Formula	Space group	Case	Theory	Remark	Result	expt.
CuIn	P63/mmc, #194	germanium incorporated on the indium sublattice, 1-in-12 replacement	N12	doubtful: it includes the strain energy of another functional's geometry	substitution energy 0.12 eV	-
FeCo2PtNi4	P4mm, #99	neutral iron-on-cobalt antisite, 32-atom simulation cell	r²SCAN	-	density of states within about 0.4 eV of the Fermi level 0.802 states/eV per atom; spin polarisation near the Fermi level -62.21 %; net spin moment of the cell 39.9 μB; largest spin moment on one atom 2.995 μB	-
ordered Ta8CuAuAl1.5Ga0.5	I422, #97	-	GGA-PBEsol	-	volume 16.7 Å³ per atom	-
CsPdBr3(010) surface	C2/m, #12	t_film = 16.1 Å	HSE12+SOC	-	electron affinity 4.19 eV	-
Sr2NF	-	(001) film, about 13 Å thick	HSE	-	ionization potential 2.90 eV	-
CaPdAuGa2	P4/nmm	-	r2SCAN+rVV10	-	density of states within about 0.2 eV of the Fermi level 0.425 states/eV per atom	-
HfPTe	Immm	-	GGA-PBEsol	-	bulk modulus 83 GPa	-
MgAu2F8	C2/m, #12	-	r2SCAN+rVV10	-	volume 13.4 Å³ per atom	MgAu2F8 (P21/c): volume = 14.02 Å³/atom (diffraction)
Sr4In2Ga	-	thin (10-11)-oriented layer, around 14 Å in thickness, indices relative to the ordered structure's axes, outermost Sr exchanged for La	r²SCAN	-	work function 2.93 eV	-
ordered Mo0.25W0.75O3	Cm, #8	-	vdW-DF-C09	doubtful: it includes the strain energy of another functional's geometry	formation energy -2.22 eV per atom	-
FeCuO3(0001) surface	R-3, #148	t_film = 18.2 Å	LDA+U	not the ground state; doubtful: it includes the strain energy of another functional's geometry	surface energy 1.15 J/m²	-
MgS (magnesium sulfide)	I-43m, #217	-	PET-MAD-S 1.6 (machine-learned potential)	-	volume 28.5 Å³ per atom	MgS (Fm-3m): volume = 17.61 Å³/atom (diffraction)